Simulation summary

Calculations on KBe4As3 (space group P4/mmm) with DFT (PBEsol) yield an average volume per atom of 17 Å3/atom.

With HSE06 hybrid DFT, we obtain for In3Al2P3Sb2 (space group Imm2) a D_calc of 4.581 g/cm^3, a nearest-neighbor distance averaged over all atoms of 2.504 Å, a cell parameter a of 4.203 Å, a cell length b of 21.33 Å, a lattice parameter c of 5.942 Å and an average nearest-neighbor distance around In (CN = 4) of 2.672 Å.

Calculations on Zr4Mo (space group I4/m) with DFT (PBEsol) yield an average volume per atom of 21 Å3/atom.

Calculations on tetragonal In₂Al₃Sb₅ (space group I4̄m2, no. 119) with DFT (PBEsol) (remark: without LO-TO splitting) yield a highest optical phonon frequency at Γ of 319 1/cm.

With N12, we obtain for tetragonal BeZnSi₂Bi₄ (space group I4̄, no. 82) an isotropic shear modulus μ (Hill approximation) of 25.51 GPa, a Hill Young's modulus E_H of 64.09 GPa, a c11 of 66.63 GPa, a c12 of 31.56 GPa, a c13 of 32.07 GPa and a c33 of 69.48 GPa.

Calculations on Ba3Mg3Sb2AsH3 (space group R3) with HISS yield an average volume per atom of 25 Å3/atom.

Calculations on zinc-blende BeS (space group F-43m) (+1% uniaxial strain along [110]) with r2SCAN meta-GGA (remark: without LO-TO splitting) yield a highest optical phonon frequency at Γ of 556 1/cm.

With PET-OMat-S (machine-learned potential), we obtain for Ca2Ga2Al2Se3S5 (space group P1) an isotropic shear modulus μ (Hill approximation) of 17.40 GPa, a Hill Young's modulus E_H of 46.55 GPa, a highest Γ-point phonon frequency of the simulation cell of 437.1 1/cm, a ΔE_mix vs. Cmcm CaGaAlS₄ and Cmcm CaGaAlSe₄ of 0.110 meV atom⁻¹, a Poisson's ratio from the Hill-averaged bulk and shear moduli of 0.338 and an isotropic aggregate V_P of 4.687 km s⁻¹.

Calculations on trigonal magnesium orthosilicate (space group P3̄m1, no. 164) (under biaxial strain of +1.5% in the (0001) plane) with DFT (PBEsol) yield a softest optical mode frequency at q = 0 (negative if unstable) of 150.9 1/cm, an isotropic average of the lattice thermal conductivity tensor at 300 K of 5.921 W/(m·K), a κ_L perpendicular to c at 300 K of 3.806 W/(m·K), a κ_L along the c axis at 300 K of 10.15 W/(m·K) and a directionally averaged lattice thermal conductivity at 300 K without isotope scattering of 6.006 W/(m·K). When unstrained Mg2SiO4 (forsterite, Pnma) is measured, the thermal conductivity is 5.03 W/(m K) (293 K), the thermal conductivity is 3.46 W/(m K) (ceramic) and the thermal conductivity is 3.3 W/(m K) (ceramic).

With r2SCAN meta-GGA, we obtain for hexagonal TiSi₂C₃ (space group P6₃mc, no. 186) (+3% axial strain in the [0001] direction) a calculated bandgap of 1.1 eV.

Calculations on BaMg2Bi2 (space group I4/mmm) with PET-MAD-S 1.6 (machine-learned potential) yield a heat of formation of -0.8 eV atom⁻¹.

With PET-OMAD-S (machine-learned potential), we obtain for IrCd2 (space group Fm-3m) (on the lattice of IrIn2) (remark: without LO-TO splitting) a highest optical phonon frequency at Γ of 136 1/cm.

Calculations on cubic Cr₄NiGaS₈ (space group F4̄3m, no. 216) with PET-OMat-S (machine-learned potential) yield a bulk modulus B of 82 GPa.

Calculations on orthorhombic In₃GaSb₄ (space group Pmm2, no. 25) with r2SCAN meta-GGA yield a softest optical mode frequency at q = 0 (negative if unstable) of 39.67 1/cm, an isotropic average of the lattice thermal conductivity tensor at 300 K of 11.67 W/(m·K) and a directionally averaged lattice thermal conductivity at 300 K without isotope scattering of 11.74 W/(m·K).

With PET-OMat-S (machine-learned potential), we obtain for tetragonal InGa₂Al₂As₅ (space group I4̄m2, no. 119) a softest optical mode frequency at q = 0 (negative if unstable) of 48.71 1/cm, an isotropic average of the lattice thermal conductivity tensor at 300 K of 16.29 W/(m·K), a κ_L perpendicular to c at 300 K of 19.63 W/(m·K) and a directionally averaged lattice thermal conductivity at 300 K without isotope scattering of 16.39 W/(m·K).

With DFT (PBEsol), we obtain for Sc2GaP (space group Cmcm) an average volume per atom of 19 Å3/atom.

Calculations on Ag4Zn2Ga (space group Cmmm) with HSE03 yield a N(E) within ~0.2 eV of E_F of 0.232 states/eV per atom.

Calculations on Ba3Zn3AsP2H3 (space group R3) with DFT (PBEsol) yield a Θ_D (elastic) of 332.9 K.

With vdW-DF-cx, we obtain for tetragonal CaZn₂In (space group P4/mmm, no. 123) an average volume per atom of 21 Å3/atom.

With r2SCAN meta-GGA, we obtain for rhombohedral RbAu₃Si (space group R3m, no. 160) (under biaxial strain of +0.5% in the (112̄0) plane) a softest optical mode frequency at q = 0 (negative if unstable) of 47.00 1/cm.

With MS2, we obtain for zincblende cupric oxide (ε = +2.4% along [110], all other strain components zero) a N(E) within ~0.2 eV of E_F of 1.175 states/eV per atom and a Fermi velocity averaged over the Fermi surface of 2.798 10⁵ m/s.

Calculations on clinopyroxene MgGeO3 (space group C2/c) with DFT-LDA yield a calculated bandgap of 2.7 eV. Experiment gives MgGeO3 (Pbca) an optical gap of 5.68 eV (polycrystal, 295 K, diffuse reflectance).

Calculations on Ga5PAs3Sb (space group Imm2) with PET-OMAD-S (machine-learned potential) yield a heat of formation of -0.3 eV atom⁻¹.

Calculations on monoclinic Zn₄SSe₃ (space group Cm, no. 8) with DFT (PBEsol) yield a heat of formation of -0.7 eV atom⁻¹.

Calculations on rhombohedral Si₃Ge₇ (space group R3m, no. 160) (under biaxial strain of +2% in the (0001) plane) with AM05 yield a strain energy per atom of 9.481 meV atom⁻¹ and a direction-averaged in-plane stress σ_ip (positive for tension) of 3.292 GPa.

With HSE06 hybrid DFT, we obtain for alpha-Ti (space group P63/mmc) (+2% uniaxial strain along [0001]) a N(E) within ~0.2 eV of E_F of 0.574 states/eV per atom, a Fermi velocity averaged over the Fermi surface of 4.135 10⁵ m/s, a strain energy per atom of 4.662 meV atom⁻¹ and a uniaxial tensile stress (negative in compression) of 4.352 GPa.

Calculations on monoclinic InAl₇N₅As₃ (space group Pm, no. 6) with DFT (PBEsol) yield a heat of formation of -0.6 eV atom⁻¹.

Calculations on cubic Ba₂CrSbO₆ (space group Fm3̄m, no. 225) with DFT (PBEsol) (remark: without LO-TO splitting) yield a highest optical phonon frequency at Γ of 720 1/cm.

Calculations on In3BN2P2 (space group P-4m2) with PET-OMAD-S (machine-learned potential) (remark: without LO-TO splitting) yield a highest optical phonon frequency at Γ of 641 1/cm.

With SevenNet-l3i5 (machine-learned potential), we obtain for LaY2Cu (space group P4mm) an average volume per atom of 29 Å3/atom.

Calculations on GeCdZn5Se7 (space group R3m) with PET-OMat-S (machine-learned potential) yield a softest optical mode frequency at q = 0 (negative if unstable) of -35.12 1/cm.

With HSE06 hybrid DFT, we obtain for AlRuAs (space group P4/nmm) a calculated bandgap of 0.0 eV.